Computed values

Compound	Symmetry	Case	Functional	Remark	Result	observed
Mo₃WS₄Se₄	P3m1, no. 156	-2.4% biaxial strain in the (0001) plane	PBE+D3(BJ)	-	lattice constant a 3.135 Å; lattice constant c 25.08 Å; density 7.123 g/cm³; mean distance to the nearest neighbour 2.442 Å; shortest distance from Mo to its first shell of neighbours 2.388 Å; longest distance from Mo to its first shell of neighbours 2.511 Å	-
Nb₃WS₇Se	P3m1, no. 156	-	GFN1-xTB (tight binding)	-	volume 17 Å³/atom	-
Sc2TaNbO8	I-4	-2% biaxial strain in the (001) plane	PBE0	-	calculated band gap 5.8 eV	-
Ga₄N₃Sb	P3m1, no. 156	at 0.5 GPa	GFN1-xTB (tight binding)	-	volume 16 Å³/atom	-
HfV2WN2	P4mm	-	DFT (PBEsol)	-	density of states within about 0.2 eV of the Fermi level 0.538 states/eV per atom; Drude plasma energy (mean over directions) 5.696 eV; Drude plasma energy (in the basal plane) 6.329 eV; Drude plasma energy (along c) 4.149 eV; resistivity times mean free path, ρλ (mean over directions) 8.218 10⁻¹⁶ Ω m²; resistivity times mean free path, ρλ (in the basal plane) 6.877 10⁻¹⁶ Ω m²	-
CuAu-ordered In₀.₅Ga₀.₅Sb	-	-	DFT (PBE)	-	volume 33 Å³/atom	-
NiPtCoCu	Pmmm, no. 47	-	DFT (PBE)	-	net magnetic moment 0.7 μB/atom	-
ordered CdS₀.₅Te₀.₅	P4̄m2, no. 115	+1.5% biaxial strain in the (110) plane	r2SCAN meta-GGA	-	lowest optical phonon at the zone centre (negative if imaginary) 42.40 cm⁻¹	-
TaCu₃Se₂S₂	Cmm2, no. 35	+2% biaxial strain in the (001) plane, other dimensions held	DFT-LDA	-	energy relative to the unstrained cell 5.727 meV/atom; mean in-plane stress, positive in tension 2.292 GPa	-
HfSiO₄	R3̄m, no. 166	at 8 GPa	PET-OMAD-S (machine-learned potential)	-	volume 21 Å³/atom	HfSiO4 (I41/amd) at ambient pressure: volume 10.73 Å³/atom (diffraction)
Cd₂SrSb₂	P3̄m1, no. 164	-	DFT (PBEsol)	doubtful	density of states within about 0.2 eV of the Fermi level 0.025 states/eV per atom	-
In₂NP	P6̄m2, no. 187	-	rVV10	-	density 4.479 g/cm³; mean distance to the nearest neighbour 2.323 Å; lattice constant a 4.023 Å; lattice constant c 7.264 Å; mean distance from the In site to its 3 nearest neighbours 2.323 Å	-
ordered SnS₀.₅Se₀.₅	Amm2, no. 38	on the lattice of Pb2SSe	rev-vdW-DF2	-	calculated smallest direct gap 0.753 eV	-
Sn₂CGe	R3m, no. 160	-	DFT (PBE)	-	density of states within about 0.2 eV of the Fermi level 0.346 states/eV per atom; mean Fermi velocity 8.907 10⁵ m/s	-
B₂PN	-	2D form	HSE03	-	ionization energy 5.3 eV	-
AlGaSc₂O₆	R3, no. 146	-	DFT-LDA	-	formation energy -3.3 eV/atom	-
PbBr₂	Pnma, no. 62	+2% uniaxial strain along [100], other dimensions held	r2SCAN+rVV10	-	energy relative to the unstrained cell 0.917 meV/atom; uniaxial stress, positive in tension 0.514 GPa	-
B2 FeCo	-	-	DFT (PBE)	-	volume 12 Å³/atom	volume 11.66 Å³/atom (diffraction)
MoTi	Pm3̄m, no. 221	-	DFT (PBEsol)	without LO-TO splitting	highest zone-center phonon frequency 249 cm-1	-
InTlTeSe	Ima2	-	DFT (PBEsol)	-	calculated smallest direct gap 0.336 eV	-
zinc-blende GaAs	F-43m	+3% uniaxial strain along [110]	DFT (PBE)	-	lowest optical phonon at the zone centre (negative if imaginary) 239.9 cm⁻¹	-
Cu₃CdS₄	P4mm, no. 99	-	DFT-LDA	-	formation energy -0.1 eV/atom	-
TiSSe	-	2D form	DFT (PBE)	-	electron affinity 5.7 eV	-
Co₁₂NbTi₃	Cmmm, no. 65	-0.75% biaxial strain in the (010) plane	DFT-LDA	-	density of states within about 0.4 eV of the Fermi level 1.282 states/eV per atom	-
Pt₁₅CoZr₄	P4/mmm, no. 123	-	DFT (PBE)	-	formation energy -0.8 eV/atom	-
α-Ge	-	-	GFN1-xTB (tight binding)	-	volume 24 Å³/atom	volume 22.63 Å³/atom (diffraction)
AlScLa₂O₆	R3̄, no. 148	+2% biaxial strain in the (0001) plane	DFT (PBEsol)	-	strain normal to the (0001) plane -1.261 %	-
MoFe₂	P6₃/mmc, no. 194	+1% uniaxial strain along [11-20]	DFT (PBE)	doubtful	lattice constant c 7.777 Å; density 9.335 g/cm³; mean distance to the nearest neighbour 2.443 Å; shortest distance from Mo to its first shell of neighbours 2.722 Å; longest distance from Mo to its first shell of neighbours 2.919 Å; mean transverse strain -0.239 %	unstrained MoFe2 (C14, P63/mmc): a = 4.73, c = 7.72 Å
TaSi₅C₂Ge₄	Pm, no. 6	-	PW91	doubtful	density of states within about 0.4 eV of the Fermi level 0.275 states/eV per atom	-
fluorite-type CoSi2	Fm-3m	+1.5% biaxial strain in the (001) plane	GFN1-xTB (tight binding)	-	lowest optical phonon at the zone centre (negative if imaginary) 282.9 cm⁻¹	-
Sn6SiO8	P63mc	-0.8% biaxial strain in the (0001) plane	DFT (PBEsol)	-	mean electron effective mass 0.34 m_e	-
ilmenite NbLiO₃	-	-	r2SCAN meta-GGA	-	hole mass (harmonic mean over directions) 1.770 m_e	-